When Bi2 Br1 O4 Y1 (P4/mmm) is calculated with GGA-PBEsol (remark: doubtful), the lattice thermal conductivity in the c direction at 300 K is 1.511 W/(m·K).
When Ag1 O2 Sr1 (P4/mmm) (ε_[001] = +1.6%, uniaxial) is calculated with HSE, the density of states within about 0.2 eV of the Fermi energy is 0.124 states/eV per atom, the ΔE vs. the undeformed cell is 1.543 meV atom⁻¹ and the longitudinal stress in uniaxial tension (+) or compression (−) is 2.123 GPa.
When H2 La1 O2 Y1 (P-4m2) is calculated with MACE-MPA-0 (machine-learned potential), the ΔE_f is -2.37 eV per atom.
When Pt4NbW3 (I4/mmm) is calculated with HSE12, the minimum optical phonon frequency ω_min at the Γ point (imaginary modes negative) is 64.65 cm⁻¹.
When K4GaBr5 (I4) (+1% biaxial strain in the (001) plane) is calculated with GGA-PBEsol, the calculated direct band gap is 3.308 eV.
When Ti2SnGeO8 (Cmmm) (on the lattice of Hf2SnGeO8) is calculated with evGW0@r2SCAN, the calculated VBM–CBM gap is 3.00 eV.
When Hf2NbAu (P4/mmm) is calculated with r²SCAN, the density of states within about 0.2 eV of the Fermi energy is 0.883 states/eV per atom and the average band velocity magnitude at E_F is 4.452 10⁵ m/s.
When Ni2CuAl3 (Cmmm) is calculated with r²SCAN, the a-axis length is 4.070 Å, the b-axis length is 12.22 Å, the c-axis length is 2.914 Å, the ρ_calc is 6.000 g/cm³, the mean nearest-neighbour distance is 2.481 Å and the shortest Al–neighbor distance in the first coordination shell is 2.472 Å.
When C2 Mn1 N2 S1 Se1 (Cm) is calculated with optB86b-vdW (remark: not the ground state; doubtful: it includes the strain energy of another functional's geometry), the ΔE_f is 0.11 eV per atom.
We ran DFT-LDA on Hf2 O8 Ta1 Y1 (I-4m2) and found that its cell volume per atom is 13.1 Å3/atom.
When Ge1 Rb2 Se4 Zn1 (I-42m) (-3% biaxial strain parallel to (100), zero out-of-plane strain) is calculated with DD-RSH-CAM, the calculated direct band gap is 3.681 eV.
When Mo1 S1 Se3 Ti1 (P3m1) is calculated with GFN1-xTB (tight binding) (remark: doubtful: it relaxed to a cell whose proportions differ from the given one's by over 8%; without LO-TO splitting), the highest-frequency Γ mode without LO–TO splitting is 316 cm⁻¹.
We ran GGA-PBEsol on Ag2 B1 Ga1 Se2 Te2 (C2) (remark: doubtful) and found that its ⟨ε_∞⟩ is 11.12 and its long-wavelength refractive index n_∞ averaged over polarisation directions is 3.335.
When Cu2 Ni1 Sn1 (P4/mmm) is calculated with HSE (remark: doubtful: it includes the strain energy of another functional's geometry), the ΔE_f is -0.07 eV per atom. Experimentally, Cu2 Ni1 Sn1 (alloy, Fm-3m) has a formation enthalpy of -56.39 kJ/mol (298 K, tin solution drop calorimetry).
When SrMgCu2Ag2 (P-3m1) is calculated with HSE12s, the minimum optical phonon frequency ω_min at the Γ point (imaginary modes negative) is 55.05 cm⁻¹.
When Ga2BAs3 (Imm2) is calculated with r²SCAN, the cell volume per atom is 19.4 Å3/atom.
When ScCu2Au2Sn (Imm2) is calculated with optB88-vdW, the calculated VBM–CBM gap is 0.00 eV.
We ran MACE-MPA-0 (machine-learned potential) on N1 Si3 (P6_322) and found that its cell volume per atom is 12.4 Å3/atom.
When La2 Ni1 Pt1 Zn4 (Amm2) is calculated with MS0, the density of states within about 0.2 eV of the Fermi energy is 0.450 states/eV per atom.
When Cs3RbBr4 (Cmmm) (+1% uniaxial strain along [001]) is calculated with r²SCAN, the longest center-to-vertex distance in the Cs coordination polyhedron is 3.688 Å and the avg. transverse strain ε_T is -0.366 %.
We ran WC on Br2 I1 Li1 (P6_3/mmc) and found that its cell volume per atom is 30.7 Å3/atom.
We ran GGA-PBEsol on Co1 Cu2 Ni3 (P2/m) and found that its minimum optical phonon frequency ω_min at the Γ point (imaginary modes negative) is 119.3 cm⁻¹.
When Al2 Cu1 Ta1 (P4/mmm) is calculated with DFT-LDA, the ΔE_f is -0.27 eV per atom.
We ran PBEsol on HSE06 bands+SOC on MgZnO2 (R-3m) (+3.6% shear strain between [0001] and [11-20]) and found that its isotropic average of the electron mobility at T = 300 K is 211.5 cm²/Vs.